sodium iron bromide (Na<sub>2</sub>FeBr<sub>4</sub>) (Cmmm, no. 65); optB88-vdW; net magnetization: 0.57 Bohr magnetons per atom
cesium plutonium chloride (Cs<sub>2</sub>PuCl<sub>6</sub>) (P-3m1, no. 164), +2.4% biaxial strain in the (11-20) plane; PBEsol+U+SOC; net magnetization: 0.41 Bohr magnetons per atom
La-Er-Ga compound LaEr<sub>2</sub>Ga (P4/mmm, no. 123); r2SCAN meta-GGA; net magnetization: 1.40 Bohr magnetons per atom
yttrium chromium fluoride (YCrF<sub>6</sub>) (R-3, no. 148), on the lattice of BiCrF6; PBEsol+U; net magnetization: 0.38 Bohr magnetons per atom
ordered TaReS<sub>3.5</sub>Se<sub>0.5</sub> (P3m1, no. 156); r²SCAN-L; net magnetization: 0.13 Bohr magnetons per atom
cobalt boride (CoB) (P-6m2, no. 187), on the lattice of RuB; r²SCAN+SOC; net magnetization: 0.50 Bohr magnetons per atom
hexagonal FeGe (P6/mmm), -1.5% biaxial strain in the (10-10) plane; r2SCAN meta-GGA; net magnetization: 1.07 Bohr magnetons per atom; vs observed: unstrained FeGe (cubic B20, P213): saturation moment per atom = 0.5 μB
Ti-Ag compound TiAg<sub>2</sub> (I4/mmm, no. 139); r2SCAN meta-GGA; net magnetization: 0.24 Bohr magnetons per atom